Simulation summary

Within PET-MAD-S 1.6 (machine-learned potential), Al2Ga2N2AsSb [Pmm2] is found to have an atomic volume of 17.7 Å³ per atom. hafnium titanium carbide (HfTi2C3) [P3m1] was studied in GLLB-SC (remark: doubtful), where its reciprocal of the direction-averaged inverse hole effective mass equals 1.037 m₀. the Pt-Ru compound PtRu3 [Pm-3m] was studied in DFT-LDA, where its density of electronic states g(E) within roughly 0.2 eV on either side of the Fermi level equals 0.965 states/eV per atom and its Fermi velocity averaged over the Fermi surface equals 6.309 10⁵ m/s. Within SOGGA, indium gallium aluminum antimonide (InGa4AlSb6) [P3m1] (uniaxial strain ε = -4.5% along [11-20]) is found to have an atomic volume of 28.7 Å³ per atom. In4AlGaN4Sb2 [P1] was studied in DFT (PBEsol), where its density of electronic states g(E) within roughly 0.4 eV on either side of the Fermi level equals 0.218 states/eV per atom. Within r2SCAN meta-GGA, the Mo-Ru-Ni-Al compound MoRuNiAl [F-43m] (with the lattice vectors of TiRuNiAl) is found to have a computed energy gap of 0.00 eV. Cu2VTeS3 [Cm] ((001) plane strained biaxially by -0.75%) was studied in r²SCAN+D3(BJ), where its unit-cell edge length a equals 7.479 Å, its cell length b equals 7.790 Å, its lattice parameter c equals 5.207 Å, its theoretical density equals 4.412 g/cm³, its ⟨dNN⟩ equals 2.239 Å and its minimum first-shell distance around Te equals 2.538 Å. rubidium potassium telluride (RbKTe) [P4/nmm] was studied in TASK, where its computed energy gap equals 4.46 eV. Ruddlesden-Popper Ba2SnO4 was studied in r²SCAN+D3(BJ), where its atomic volume equals 16.3 Å³ per atom. In the lab, it shows a volume of 16.17 Å³/atom (diffraction). Within HSE06 hybrid DFT, the Sr-Al compound SrAl4 [I4/mmm] is found to have a computed energy gap of 0.00 eV. Within DFT (PBEsol), RhPS [P213] is found to have a maximum zone-centre phonon frequency ω_max of the modelled cell of 459.8 cm⁻¹. Cu3As2O8 [P-1] was studied in DFT (PBEsol) (remark: not the ground state), where its density of electronic states g(E) within roughly 0.4 eV on either side of the Fermi level equals 0.263 states/eV per atom, its spin polarisation near the Fermi level equals 12.69 % and its maximum site-projected spin moment equals 0.550 μB. Within optPBE-vdW, SnGeSe2 [Cm] is found to have a ΔHf of -0.26 eV/atom. Within HSE06+D3, ZrS2Br2 [C2/m] ((001) plane strained biaxially by -1%) is found to have an atomic volume of 26.8 Å³ per atom. cesium chloride (CsCl3) [R-3m] was studied in r2SCAN meta-GGA, where its atomic volume equals 49.6 Å³ per atom. Within HSE06 hybrid DFT, the Mg-Hf-Ru-Pt compound MgHfRuPt [F-43m] is found to have a computed energy gap of 0.00 eV. Within SevenNet-0 (machine-learned potential), L12 ZnPt3 is found to have an atomic volume of 15.3 Å³ per atom. Experimentally, it has a volume of 14.75 Å³/atom (diffraction). Within HSE06 hybrid DFT, strontium mercury magnesium phosphide (Sr3Hg2Mg2P4) [P-3m1] is found to have an atomic volume of 24.7 Å³ per atom. ScSbCo2O6 [R3] was studied in DFT (PBEsol) (remark: not the ground state), where its lowest zone-centre optic mode frequency (negative when imaginary) equals 135.6 cm⁻¹. PbZn4SSe4 [R3m] was studied in r2SCAN meta-GGA, where its ΔHf equals -0.75 eV/atom. Within r2SCAN meta-GGA, CoNi2 [I4/mmm] (-1% biaxial strain in the (001) plane) (remark: without LO-TO splitting) is found to have a highest Γ-point phonon frequency of 290 cm⁻¹. zinc zirconium nitride (ZnZr3N4) [I4/mmm] was studied in r²SCAN+D3(BJ)+SOC, where its density of electronic states g(E) within roughly 0.2 eV on either side of the Fermi level equals 0.227 states/eV per atom. Within DFT (PBEsol), brownmillerite Sr2In2O5 [Ima2] (uniaxial strain ε = -1.6% along [100]) is found to have a lowest zone-centre optic mode frequency (negative when imaginary) of 82.79 cm⁻¹. Within SevenNet-0 (machine-learned potential), the Cu-Ag compound CuAg [P-6m2] is found to have an atomic volume of 15.2 Å³ per atom. Within DFT (PBEsol), barium zinc gallium germanide (BaZn2GaGe) [I-4m2] is found to have a B0 of 56 GPa. Within HSE06 hybrid DFT, Ba2SrIn2As3P [Cm] is found to have a mean As NN distance of 2.634 Å and a mean P NN distance of 2.657 Å. Within optB88-vdW, titanium tantalum carbide (TiTa2C3) [C2/m] is found to have a density of electronic states g(E) within roughly 0.4 eV on either side of the Fermi level of 0.310 states/eV per atom. Within MACE-MPA-0 (machine-learned potential), Nb2Ni4Al3Ge3 [I4/mmm] is found to have a lowest zone-centre optic mode frequency (negative when imaginary) of 60.42 cm⁻¹. vanadium indium nitride (V2In2N) [R-3m] was studied in DFT (PBEsol), where its density of electronic states g(E) within roughly 0.2 eV on either side of the Fermi level equals 0.915 states/eV per atom, its stiffness matrix element C11 equals 116.1 GPa, its stiffness matrix element C12 equals 9.29 GPa, its stiffness matrix element C13 equals 126.2 GPa, its stiffness matrix element C33 equals 232.7 GPa and its stiffness matrix element C44 equals 46.40 GPa. Al3Bi2SbO6 [C2/m] was studied in MACE-MPA-0 (machine-learned potential), where its polycrystalline transverse sound velocity equals 2.815 km s⁻¹ and its ΘD (elastic) equals 393.0 K. Rb3MoO3F3 [R3] was studied in DFT (PBEsol) (remark: without LO-TO splitting), where its highest Γ-point phonon frequency equals 885 cm⁻¹. zirconium sulfide (Zr2S) [P63/mmc] (uniaxial strain ε = -0.75% along [0001]) was studied in GFN1-xTB (tight binding), where its density of electronic states g(E) within roughly 0.2 eV on either side of the Fermi level equals 3.856 states/eV per atom, its strain energy equals 0.110 meV/atom and its uniaxial stress σ (positive in tension) equals -0.781 GPa.